| Crystal | Space group | System | Theory | Remark | Result | lab value |
|---|---|---|---|---|---|---|
| rhombohedral La6MoO12 | R-3, No. 148 | - | r2SCAN+D3(BJ) | - | computed largest energy gap near the Fermi level 2.766 eV; computed E_LUMO − E_HOMO 2.766 eV | - |
| thoreaulite (O6SnTa2) | - | - | GGA-PBEsol | - | computed largest energy gap near the Fermi level 2.173 eV; computed E_LUMO − E_HOMO 2.173 eV | - |
| β-CoO4S | - | P on the O site (3-fold site), 1 in 32 | r2SCAN+rVV10 | not the ground state | computed largest energy gap near the Fermi level 1.051 eV; computed E_LUMO − E_HOMO 1.051 eV | - |
| HgAl2S4 | I-4 | neutral Hg-on-S antisite, 35-atom cell | HSE12s | - | computed largest energy gap near the Fermi level 1.813 eV; computed E_LUMO − E_HOMO 0.727 eV; net spin magnetisation per cell 2 μ_B; largest atomic spin magnetic moment 0.193 μ_B | - |
| orthorhombic AlInN2 | Pmn2_1, No. 31 | neutral N self-interstitial, 32-atom cell | HSE | - | computed largest energy gap near the Fermi level 1.483 eV; computed E_LUMO − E_HOMO 1.483 eV; net spin magnetisation per cell 1 μ_B; largest atomic spin magnetic moment 0.425 μ_B | Al0.5In0.5N (alloy, wurtzite, P63mc): optical gap 2.56 eV (film, sputtered on sapphire, degenerate n-type 10^20-10^21 cm-3, Burstein-Moss shifted) |
| orthorhombic Ag2Br4LiRb | I222, No. 23 | neutral Ag antisite on the Rb site, 32-atom cell | HSE | - | computed largest energy gap near the Fermi level 2.676 eV; computed E_LUMO − E_HOMO 2.676 eV | - |
| monoclinic Ge2HfO8Si | C2/m, No. 12 | - | HSE | - | computed largest energy gap near the Fermi level 4.405 eV; computed E_LUMO − E_HOMO 4.405 eV | - |
| LiGaSi2O6 | C2/c | - | HSEsol | - | computed largest energy gap near the Fermi level 6.379 eV; computed E_LUMO − E_HOMO 6.379 eV | - |
| orthorhombic CsTe3YZn | Cmcm, No. 63 | Hf on the Y site, 1 in 6 | HSE | - | computed largest energy gap near the Fermi level 1.422 eV; computed E_LUMO − E_HOMO 0.571 eV; net spin magnetisation per cell 1 μ_B; largest atomic spin magnetic moment 0.630 μ_B | - |
| triclinic N8NbO4Si7 | P1, No. 1 | middle pair | HSE | - | computed largest energy gap near the Fermi level 2.508 eV; computed E_LUMO − E_HOMO 2.054 eV; net spin magnetisation per cell 2 μ_B; largest atomic spin magnetic moment 0.486 μ_B; energy of the pair relative to the two isolated defects -0.359 eV | - |
| trigonal AlGa7Se8 | P3m1, No. 156 | - | DD-RSH-CAM | - | computed largest energy gap near the Fermi level 2.139 eV; computed E_LUMO − E_HOMO 2.139 eV | - |
| cubic C3Sc4 | I-43d, No. 220 | Br on the C site, 1 in 12 | HSE | doubtful: the moment doesn't fit the electron count, so bands are partly filled on this k-mesh | computed largest energy gap near the Fermi level 0.356 eV; computed E_LUMO − E_HOMO 0.000 eV; net spin magnetisation per cell 2.25 μ_B; largest atomic spin magnetic moment 0.250 μ_B | - |
| InGaAl2P4 | Pmm2 | neutral In-on-Ga antisite, 64-atom cell | GW (G0W0@PBE) | - | computed largest energy gap near the Fermi level 1.853 eV; computed E_LUMO − E_HOMO 1.853 eV | - |
| triclinic As2BIn3Sb2 | P1, No. 1 | - | r2SCANh | - | computed largest energy gap near the Fermi level 0.331 eV; computed E_LUMO − E_HOMO 0.331 eV | - |
| wurtzite-stannite Cu2ZnGeS4 | Pmn21 | Co substituting for Cu, 12.5% Co | r²SCAN | - | computed largest energy gap near the Fermi level 0.528 eV; computed E_LUMO − E_HOMO 0.528 eV | undoped Cu2ZnGeS4 (orthorhombic, Pmn21): band gap 2.1 eV |
| vacancy-ordered double perovskite I6Rb2Te | P4/mnc, No. 128 | - | HSE | - | computed largest energy gap near the Fermi level 2.154 eV; computed E_LUMO − E_HOMO 2.154 eV | optical gap 1.46 eV (300 K, diffuse reflectance) |
| monoclinic NbO5Ta | C2, No. 5 | neutral Nb-site vacancy, 28-atom cell | HSE | - | computed largest energy gap near the Fermi level 3.442 eV; computed E_LUMO − E_HOMO 3.442 eV; net spin magnetisation per cell 1 μ_B; largest atomic spin magnetic moment 0.459 μ_B | - |
| stannite-type Cu2S4SiZn | - | Te on the S site, 1 in 16 | BEEF-vdW | - | computed largest energy gap near the Fermi level 1.028 eV; computed E_LUMO − E_HOMO 1.028 eV | undoped Cu2S4SiZn (orthorhombic, wurtzite-derived, Pmn21): band gap 3.25 eV |
| triclinic AuHgRbS2 | P-1, No. 2 | - | HSE | - | computed largest energy gap near the Fermi level 2.382 eV; computed E_LUMO − E_HOMO 2.382 eV | - |
| triclinic Mn2O7V2 | P-1, No. 2 | neutral O-site vacancy (4-fold site), 66-atom cell | r²SCAN | - | computed largest energy gap near the Fermi level 0.235 eV; computed E_LUMO − E_HOMO 0.000 eV | undoped Mn2O7V2 (beta, monoclinic thortveitite-like, C2/m): band gap 1.75 eV (powder, UV-vis diffuse reflectance) |
| double perovskite AgAuCl6Cs2 | I4/mmm, No. 139 | - | B3LYP | - | computed largest energy gap near the Fermi level 1.988 eV; computed E_LUMO − E_HOMO 1.605 eV | - |
| scheelite-type SrMoO4 | I41/a | Co substituting for Mo, 25% Co | r²SCAN | - | computed largest energy gap near the Fermi level 1.163 eV; computed E_LUMO − E_HOMO 0.622 eV | - |
| cubic Ag4O4STe | P2_13, No. 198 | I on the S site, 1 in 4 | HSE | doubtful | computed largest energy gap near the Fermi level 0.857 eV | - |
| trigonal AlGa2In5N8 | P3m1, No. 156 | As on the N site (site 2 of 8), 1 in 24 | HSE | - | computed largest energy gap near the Fermi level 0.395 eV; computed E_LUMO − E_HOMO 0.395 eV | - |